HSE06 hybrid DFT gives Ba2IrTaSe6 (R-3) a calculated bandgap of 0.43 eV.
r2SCAN meta-GGA predicts that CsFeGeO$_4$ (C2) has a calculated bandgap of 2.81 eV.
HSE06 hybrid DFT predicts that ordered NbIBr$_{2.5}$Cl$_{0.5}$ (P1) has a calculated bandgap of 1.52 eV.
HSE06 hybrid DFT gives ThZnBiN (P4/nmm) a calculated bandgap of 0.48 eV.
DFT (PBE) predicts that La5Bi3 (P63/mcm) has a calculated bandgap of 0.00 eV.
HSE06 hybrid DFT predicts that NaLiCO3 (P-62m) has a calculated bandgap of 6.31 eV.
DFT (PBE) predicts that Hf$_2$Pt$_2$Sn (P4/mbm) has a calculated bandgap of 0.00 eV.
r2SCAN+D4 predicts that MoNCl3 (P-1) has a calculated bandgap of 1.90 eV.
r2SCANh gives RbLuW2O8 (P-3m1) a calculated bandgap of 6.05 eV.
r2SCAN meta-GGA predicts that CsRbZrF6 (P3m1) has a calculated bandgap of 7.67 eV.
r2SCANh gives Be$_3$B$_{14}$ (R3m) a calculated bandgap of 0.00 eV.
HSEsol gives K$_2$Li$_3$InTe$_4$ (P-3m1) a calculated bandgap of 1.84 eV.
r2SCAN meta-GGA gives Nb$_2$W$_2$Fe$_3$ (P6/mmm) a calculated bandgap of 0.00 eV.
HSE06 hybrid DFT gives Lu3O4I (Cmcm) a calculated bandgap of 5.01 eV.
an optimally tuned hybrid with spin-orbit coupling gives RbSnBr$_3$ (Pna2$_1$) a calculated bandgap of 2.23 eV.
r2SCAN meta-GGA gives Eu4Sb2O (I4/mmm) a calculated bandgap of 0.00 eV.
HSEsol gives RbAlSe$_2$ (C2/c) a calculated bandgap of 3.50 eV.
GW (G0W0@r2SCAN) gives Ba$_3$O(CO$_4$) (I4/mcm) a calculated bandgap of 5.98 eV.
HSE06 hybrid DFT gives Ba(BF4)2 (P422) a calculated bandgap of 9.52 eV.
r2SCAN meta-GGA gives ordered LaSb$_{0.5}$As$_{0.5}$ (R-3m) a calculated bandgap of 0.00 eV.
r2SCAN meta-GGA gives EuPd$_2$Sb$_2$ (P4/nmm) a calculated bandgap of 0.00 eV. In experiments on it, the band gap is 0 eV (metallic, no gap).
HSE06 hybrid DFT predicts that ordered Cs$_{0.5}$K$_{0.5}$NbSe$_3$ (Cm) has a calculated bandgap of 0.29 eV.
HSE06 hybrid DFT gives Li$_5$Be$_2$Cd$_3$P$_5$ (C2) a calculated bandgap of 1.88 eV.
r2SCAN meta-GGA gives CsH (Fd-3m) a calculated bandgap of 2.01 eV. Measurements on CsH (Fm-3m) find a band gap of 4.4 eV (at zero pressure).
HSEsol predicts that NaMg2AlTe4 (Pmn21) has a calculated bandgap of 3.19 eV.
HSE06 hybrid DFT predicts that KTlSe$_2$ (I4/mcm) has a calculated bandgap of 1.85 eV.
r2SCAN meta-GGA gives FeNi$_3$Al$_2$ (P-3m1) a calculated bandgap of 0.00 eV.
DD-r2SCANH with spin-orbit coupling gives ordered Na$_{0.5}$Li$_{0.5}$BaF$_3$ (Fm-3m) a calculated bandgap of 11.33 eV.
DD-r2SCANH with spin-orbit coupling predicts that ThTi2O6 (C2/m) has a calculated bandgap of 5.18 eV.
HSE06 hybrid DFT gives Cs$_3$BiBr$_6$ (Fm-3m) a calculated bandgap of 4.24 eV.
HSE06 hybrid DFT predicts that NaPrMn$_2$O$_6$ (Pmn2$_1$) (remark: 4f levels left out) has a calculated bandgap of 2.36 eV.
r2SCAN meta-GGA gives Na$_3$Co$_2$O$_6$ (Fdd2) a calculated bandgap of 0.00 eV.